Calculated properties

crystal, symmetry, case, method, remark, result, experimental value
Pd4Mg3Al, P4/mmm, "P4/mmm chemical order, 50% hetero-pairs", HSE, -, theoretical energy gap 0.00 eV, -
Zn4GeSb3, Pm-3m, -, PET-OMAD-S (machine-learned potential), -, C11 138.3 GPa; C12 23.03 GPa; C44 -7.70 GPa, -
dimanganese phosphide, P6_3/mmc, -, HSE, -, C33 503.9 GPa; C44 141.1 GPa; ν_H 0.276; longitudinal sound speed in the polycrystalline material 7.696 km/s; transverse acoustic velocity v_T in polycrystalline form 4.283 km/s; Θ_D (elastic) 639.8 K, -
MnCd2, P4/mmm, on the lattice of MnAl2, TM, -, N(E) within ~0.2 eV of E_F 0.836 states/eV per atom; near-E_F spin polarization -51.68 %; maximum atom-resolved spin moment 2.452 Bohr magnetons, -
La4PdO7, C2/m, -1% uniaxial strain along [001], HSE, -, atomic volume 15.3 Å³/atom, unstrained La4PdO7 (C2/m): volume 15.51 Å³/atom (diffraction)
RuCo6, C2/m, +1% (100) biaxial strain, BEEF-vdW, -, magnetic moment per atom 1.37 μ_B/atom, -
Li2AlGaSe4, I-4, -, PET-OMAD-S (machine-learned potential), -, C44 25.17 GPa; ν_H 0.306; longitudinal sound speed in the polycrystalline material 3.949 km/s; transverse acoustic velocity v_T in polycrystalline form 2.089 km/s; Θ_D (elastic) 244.7 K, -
Cd2Be3S5, I-4m2, -, MACE-MPA-0 (machine-learned potential), -, atomic volume 18.4 Å³/atom, -
BaLaTi2C5, P4/mmm, -, WC, doubtful: it includes the strain energy of another functional's geometry, heat of formation 0.37 eV/atom, -
KYbBr3, Pm-3m, +0.75% (111) biaxial strain, GGA-PBEsol, -, CBM effective mass 0.36 m_0, -
Al2Ge2Te7, C2/m, -, PET-OMat-S (machine-learned potential), -, atomic volume 32.3 Å³/atom, -
MgZn3Hg2Te6, C2, -, r²SCAN, -, atomic volume 31.6 Å³/atom, -
Mn2Hf2CSi2, I4/mmm, ferromagnetic order, LDA, -, N(E) within ~0.4 eV of E_F 0.731 states/eV per atom; near-E_F spin polarization -12.55 %; maximum atom-resolved spin moment 0.668 Bohr magnetons, -
arsenic(II) sulfide, C2/c, -, PBEsol+D3, doubtful: it includes the strain energy of another functional's geometry, heat of formation -0.15 eV/atom, "formation enthalpy -31 kJ/mol (β, 298.15 K)"
Ag2SiS3, Cc, on the lattice of Ag2GeS3, HSE, -, theoretical min. direct gap 2.345 eV, -
TaCo4Si5, P4/mmm, -, HSE, -, lowest ω_opt(Γ) (< 0 if imaginary) 60.52 cm-1, -
LiNdSe2, R-3m, -, r²SCAN, "doubtful: the cells may be in different spin or electronic states, so their differences needn't come from the stated change", heat of formation -1.93 eV/atom, -
SrCu2O2, I4_1/amd, "under uniaxial strain of +2.25% in the [110] direction, other dimensions fixed", r²SCAN, -, CBM effective mass 0.57 m_0, -
K2Ti4O9, C2/m, -, r²SCAN, doubtful, m_h* (harmonic average over directions) 5.038 m_0, -
Ni2Ag2In5Bi, P3m1, +1.5% biaxial strain in the (0001) plane, PBEsol+DMFT, -, highest long-lived on-site d-electron moment in the paramagnetic (PM) phase 0.075 Bohr magnetons; maximum instantaneous local moment of a d shell 0.965 Bohr magnetons; quasiparticle mass renormalisation 1.154, -
Si3Ge4, C2/m, under 2 GPa pressure, r²SCAN, -, m_h* (harmonic average over directions) 0.154 m_0, -
Zr2Pd2InP, I-42d, +1.5% (100) biaxial strain, HSE, -, theoretical energy gap 0.58 eV, -
Mg2NiGaO6, R3, -1% (0001) biaxial strain, MACE-MPA-0 (machine-learned potential), -, atomic volume 9.9 Å³/atom, -
Sn2CdO2I2, C2/m, -, r²SCAN+rVV10, -, mean distance d_avg of the 3 nearest atoms from the Sn site 2.246 Å, -
Ag4Tl4S6TeSe, P1, -, GGA-PBEsol, -, atomic volume 26.3 Å³/atom, -
Mn2FeAs, F-43m, +1% biaxial strain in the (110) plane, GGA-PBEsol, -, N(E) within ~0.2 eV of E_F 0.779 states/eV per atom; ⟨v_F⟩ 1.658 10⁵ m/s; near-E_F spin polarization 96.77 %; maximum atom-resolved spin moment 2.645 Bohr magnetons; MCA energy (positive for easy-axis anisotropy) 0.003 meV/atom; magneto-crystalline anisotropy energy (MAE) per volume (positive values favour an easy axis) 0.048 MJ/m³, -
MgHg5S6, C222, -, r²SCANh, -, theoretical min. direct gap 0.935 eV, -
MnNi4, I4/m, -, LDA, doubtful, atomic volume 10.0 Å³/atom, -
Pb2SrCaS4, P2/m, -, HSE, -, CBM effective mass 0.28 m_0, -
Cd2Sn2PSb3, C2, -1.2% (001) biaxial strain, GGA-PBEsol, -, E_strained − E_unstrained 2.209 meV/atom; mean in-plane normal stress in the tension-positive convention -0.881 GPa, -
Nb3MoAl4, P-1, -, GGA-PBEsol, -, theoretical energy gap 0.00 eV, -
Rb2CrCl2Br2, I4/mmm, alternating spin-up and spin-down (001) planes, GGA-PBEsol, -, magnetic moment per atom 0.00 μ_B/atom, -